DFT results

AlN in F-43m by DFT-PBEsol => average volume per atom 10 Å³/atom; vs observed: AlN (P63mc): volume = 10.43 Å³/atom (diffraction)
tetragonal HgCdS2 (mercury cadmium sulfide) in P4/mmm by DFT-PBEsol => average volume per atom 20 Å³/atom
klockmannite copper monoselenide in P6_3/mmc, ε_biax = +2.4% in the (0001) plane by DFT (LDA) => average volume per atom 20 Å³/atom; vs observed: unstrained CuSe (P63/mmc): volume = 19.31 Å³/atom (diffraction)
NbCr2CN2 in P3m1 by DFT-PBE => average volume per atom 9 Å³/atom
trigonal Al3PAs2 in P3m1 by DFT-PBE => average volume per atom 23 Å³/atom
monoclinic MoCrO3S3 in Pm by vdW-DF2 => average volume per atom 23 Å³/atom
HfRhSi in P-62m by DFT-PBE => average volume per atom 16 Å³/atom
cubic manganese arsenide in Fm-3m by PET-OMat-S (machine-learned potential) => average volume per atom 17 Å³/atom; vs observed: MnAs (Pnma): volume = 16.73 Å³/atom (diffraction)
hexagonal Sc2CdSnO6 (scandium cadmium tin oxide) in P-6m2 by DFT-PBE => average volume per atom 14 Å³/atom
tetragonal Sc-V-Pt-Cu compound Sc2V2PtCu in P4/mmm, under an applied pressure of 8 GPa by DFT-PBEsol => average volume per atom 15 Å³/atom
rhombohedral LaSc2SbO6 in R32 by DFT-PBE => average volume per atom 13 Å³/atom
Pd4GeSi in P-6m2, at 6 GPa by MACE-MPA-0 (machine-learned potential) => average volume per atom 14 Å³/atom
Na2Nb2O3S3 in R3 by SevenNet-l3i5 (machine-learned potential) => average volume per atom 17 Å³/atom
rhombohedral CdZnSeTe in R3m, ε_biax = +2.4% in the (10-10) plane by DFT (LDA) => average volume per atom 28 Å³/atom
cubic Mg-Hg compound Mg3Hg in Pm-3m by DFT-PBEsol => average volume per atom 21 Å³/atom; vs observed: Mg3Hg (R32): volume = 21.68 Å³/atom (diffraction)
GeSiC2 in P-6m2, at 4 GPa by rev-vdW-DF2 => average volume per atom 14 Å³/atom
HfWSi4 in F222 by MS2 => average volume per atom 15 Å³/atom
rhombohedral Pb4HgSeTe4 in R3m by PET-OMat-S (machine-learned potential) => average volume per atom 33 Å³/atom
CoCuPt in P63/mmc by MACE-MPA-0 (machine-learned potential) => average volume per atom 13 Å³/atom
chalcopyrite AGS by PET-OMAD-S (machine-learned potential) => average volume per atom 21 Å³/atom; vs observed: volume = 21.15 Å³/atom (diffraction)
monoclinic Ni3Sb2PBr in C2, +2.25% [100] uniaxial strain by DFT-PBEsol => average volume per atom 17 Å³/atom
tetragonal Ca4BiAs (calcium bismuth arsenide) in I4mm, under an applied pressure of 1.5 GPa by DFT-PBE => average volume per atom 30 Å³/atom
lithium fluoride by PW91 => average volume per atom 8 Å³/atom; vs observed: volume = 8.17 Å³/atom (diffraction)
rhombohedral In2PAs in R3m by GFN1-xTB (tight binding) => average volume per atom 27 Å³/atom